DFT results

formula; space group; case; experiment; method; result
1T-TiTe2; P-3m1; -2% biaxial strain in the (11-20) plane; unstrained TiTe2 (P-3m1): a = 3.777, c = 6.498 Å (diffraction structure refinement), density 6.24 g/cm³; r²SCAN+D3(BJ); "lattice constant a 3.729 Å; c lattice constant 6.426 Å; ρ 6.411 g cm⁻³; mean nearest-neighbour (NN) spacing 2.736 Å; shortest Ti nearest-neighbour distance 2.736 Å; largest Ti–ligand distance in the first coordination shell 2.758 Å"
KRuO3; P21/c; -; -; DFT (PBEsol); "lattice constant a 7.175 Å; lattice parameter b 5.467 Å; c lattice constant 11.34 Å; ρ 3.184 g cm⁻³; mean nearest-neighbour (NN) spacing 1.968 Å; interaxial angle β in the conventional cell 118.1 °"
Al3InSTe5; Cm; at 3 GPa; -; r²SCAN+rVV10; "lattice constant a 19.50 Å; lattice parameter b 4.055 Å; c lattice constant 6.965 Å; ρ 5.275 g cm⁻³; mean nearest-neighbour (NN) spacing 2.534 Å; shortest In nearest-neighbour distance 2.768 Å"
CdHg5S2Te4; P3m1; -; -; DFT (PBEsol); "lattice constant a 4.458 Å; c lattice constant 21.87 Å; ρ 7.454 g cm⁻³; mean nearest-neighbour (NN) spacing 2.697 Å"
IrSrGe3; I4mm; +1.5% uniaxial strain along [110]; -; DFT (r2SCAN); "lattice constant a 4.505 Å; c lattice constant 10.06 Å; ρ 8.097 g cm⁻³; mean nearest-neighbour (NN) spacing 2.608 Å; shortest Sr nearest-neighbour distance 3.278 Å; largest Sr–ligand distance in the first coordination shell 3.554 Å"
NiPdPtFe5; Amm2; -; -; DFT (PBEsol); "lattice constant a 3.662 Å; lattice parameter b 7.396 Å; c lattice constant 7.217 Å; ρ 10.86 g cm⁻³; mean nearest-neighbour (NN) spacing 2.562 Å; shortest Pt nearest-neighbour distance 2.557 Å"
Cd2Zn2HgSTe4; P1; P1 order with 67% unlike pairs; -; hybrid DFT (HSE06); "lattice constant a 6.246 Å; lattice parameter b 7.672 Å; c lattice constant 7.603 Å; ρ 5.997 g cm⁻³; mean nearest-neighbour (NN) spacing 2.579 Å"
Ga3In5Se7S; P3m1; at 2 GPa; -; HSE06+D3; "lattice constant a 3.846 Å; c lattice constant 32.30 Å; ρ 5.490 g cm⁻³; mean nearest-neighbour (NN) spacing 2.537 Å; shortest In nearest-neighbour distance 2.590 Å; largest In–ligand distance in the first coordination shell 2.754 Å"
La2Si2O7; C2/m; at 10 GPa; La2Si2O7 (monoclinic, P21/c) at ambient pressure: density 4.85 g/cm³; DFT (r2SCAN); "lattice constant a 7.210 Å; lattice parameter b 8.743 Å; c lattice constant 4.683 Å; ρ 5.069 g cm⁻³; mean nearest-neighbour (NN) spacing 1.746 Å; average distance from the La site to its 6 nearest neighbors 2.369 Å"
InY3S6; Cmc2_1; -1.5% uniaxial strain along [100]; -; hybrid DFT (HSE06); "lattice constant a 10.52 Å; lattice parameter b 13.41 Å; c lattice constant 6.596 Å; ρ 4.094 g cm⁻³; mean nearest-neighbour (NN) spacing 2.569 Å; shortest S nearest-neighbour distance 2.422 Å"
Rh5Mo; Cmmm; -; -; DFT (r2SCAN); "lattice constant a 3.825 Å; lattice parameter b 11.38 Å; c lattice constant 3.848 Å; ρ 12.10 g cm⁻³; mean nearest-neighbour (NN) spacing 2.658 Å"
Hg2Cd5Te7; R3m; -; -; DFT (r2SCAN); "lattice constant a 4.644 Å; c lattice constant 79.48 Å; ρ 6.229 g cm⁻³; mean nearest-neighbour (NN) spacing 2.841 Å"
C4H6N2S2Sn; Pmmn; at 1 GPa; C4H6N2S2Sn (Pmmn): a = 7.769, b = 9.654, c = 5.569 Å (174 K, diffraction, on the paper's own axes); HSE06+D3; "lattice constant a 7.560 Å; lattice parameter b 9.374 Å; c lattice constant 5.553 Å; ρ 2.236 g cm⁻³; mean nearest-neighbour (NN) spacing 1.245 Å; shortest S nearest-neighbour distance 1.593 Å"
Si4CSn3; R3m; at 2 GPa; -; DFT (r2SCAN); "lattice constant a 3.972 Å; c lattice constant 39.41 Å; ρ 4.445 g cm⁻³; mean nearest-neighbour (NN) spacing 2.356 Å; shortest Sn nearest-neighbour distance 2.195 Å; largest Sn–ligand distance in the first coordination shell 2.570 Å"
Ag2BaSiSe2Te2; Fmm2; +2% uniaxial strain along [001]; -; hybrid DFT (HSE06); "lattice constant a 10.12 Å; lattice parameter b 10.63 Å; c lattice constant 8.827 Å; ρ 5.556 g cm⁻³; mean nearest-neighbour (NN) spacing 2.606 Å; shortest Si nearest-neighbour distance 2.264 Å"
SnTiAgS4; Imma; +2% uniaxial strain along [001]; -; DFT (r2SCAN); "lattice constant a 7.221 Å; lattice parameter b 7.562 Å; c lattice constant 10.97 Å; ρ 4.465 g cm⁻³; mean nearest-neighbour (NN) spacing 2.490 Å; shortest Ag nearest-neighbour distance 2.495 Å"
PtPdCaGe2; I-4m2; -; -; DFT (r2SCAN); "lattice constant a 4.300 Å; c lattice constant 10.16 Å; ρ 8.609 g cm⁻³; mean nearest-neighbour (NN) spacing 2.660 Å"
Rh5Ta; Cmmm; +0.5% biaxial strain in the (010) plane; -; DFT (r2SCAN); "lattice constant a 3.869 Å; lattice parameter b 11.45 Å; c lattice constant 3.881 Å; ρ 13.44 g cm⁻³; mean nearest-neighbour (NN) spacing 2.690 Å; shortest Rh nearest-neighbour distance 2.684 Å"
Li2NaCs2Br5; P1; +1.5% uniaxial strain along [100]; -; DFT (PBEsol); lattice constant a 4.528 Å
Ni7Ge; P-6m2; +3.6% biaxial strain in the (0001) plane; -; DFT (PBEsol); "lattice constant a 5.116 Å; c lattice constant 3.931 Å; ρ 9.008 g cm⁻³; mean nearest-neighbour (NN) spacing 2.455 Å; shortest Ge nearest-neighbour distance 2.473 Å; largest Ge–ligand distance in the first coordination shell 2.558 Å"
BiGa; I4/m; at 2 GPa; -; DFT (r2SCAN); "lattice constant a 11.20 Å; c lattice constant 3.208 Å; ρ 9.207 g cm⁻³; mean nearest-neighbour (NN) spacing 2.875 Å; shortest Bi nearest-neighbour distance 2.966 Å; largest Bi–ligand distance in the first coordination shell 3.827 Å"
In3N2Sb; P31m; +1% uniaxial strain along [0001]; -; DFT (r2SCAN); "lattice constant a 6.731 Å; c lattice constant 6.440 Å; ρ 6.494 g cm⁻³; mean nearest-neighbour (NN) spacing 2.291 Å; shortest N nearest-neighbour distance 2.145 Å; largest N–ligand distance in the first coordination shell 2.336 Å"
TaWS2Te2; P3m1; -2.4% biaxial strain in the (0001) plane; -; r²SCAN+D3(BJ); "lattice constant a 3.301 Å; c lattice constant 26.92 Å; ρ 8.946 g cm⁻³; mean nearest-neighbour (NN) spacing 2.571 Å; shortest S nearest-neighbour distance 2.413 Å; largest S–ligand distance in the first coordination shell 2.437 Å"
Ga6NP4As; P3m1; at 5 GPa; -; DFT (r2SCAN); "lattice constant a 3.711 Å; c lattice constant 18.32 Å; ρ 4.796 g cm⁻³; mean nearest-neighbour (NN) spacing 2.232 Å; shortest Ga nearest-neighbour distance 1.943 Å; largest Ga–ligand distance in the first coordination shell 2.402 Å"